First-principles data

With HSE06, we obtain for AgCu$_2$Pd in P4/mmm, tetragonal an enthalpy of formation of -0.11 eV/atom.
With PBEsol, we obtain for WNb2O6 in C222 an enthalpy of formation of -1.95 eV/atom.
Calculations on Zn$_3$Pb$_3$Se$_5$Te in P3m1, trigonal with SCAN (remark: doubtful: it includes the strain energy of another functional's geometry) yield an enthalpy of formation of -0.49 eV/atom.
With PBEsol, we obtain for PbSrO$_3$ in R-3c, rhombohedral an enthalpy of formation of -1.78 eV/atom. Experimentally, PbSrO3 (Pnma) has a formation enthalpy of -949.4 kJ/mol (powder, 298.15 K, isoperibol solution calorimetry in 6M HCl).
With WC, we obtain for Zn$_4$CdMgSe$_6$ in P3m1, trigonal an enthalpy of formation of -0.69 eV/atom.
Calculations on Ni$_3$Co$_4$Ru in Pmmm, orthorhombic with mBEEF (remark: doubtful: it includes the strain energy of another functional's geometry) yield an enthalpy of formation of 0.04 eV/atom.
With PBEsol, we obtain for As$_9$Se$_4$S$_2$ in P-1, triclinic an enthalpy of formation of -0.04 eV/atom.
Calculations on PbPd$_5$Sb in P4/mmm, tetragonal with revTPSS (remark: doubtful: it includes the strain energy of another functional's geometry) yield an enthalpy of formation of -0.35 eV/atom.
With r2SCAN, we obtain for AlFe$_3$Mo$_2$ in P4/mmm, tetragonal (remark: doubtful) an enthalpy of formation of 0.10 eV/atom.
Calculations on GaNb$_2$ in I4/mmm, tetragonal with MS0 yield an enthalpy of formation of -0.25 eV/atom.
With r2SCAN, we obtain for TiPbGeO$_5$ in C2/c, monoclinic an enthalpy of formation of -2.32 eV/atom.
With PBEsol, we obtain for InCu$_2$BSe$_4$ in Aem2, orthorhombic (remark: doubtful: it relaxed to a cell whose proportions differ from the given one's by over 8%) an enthalpy of formation of -0.22 eV/atom.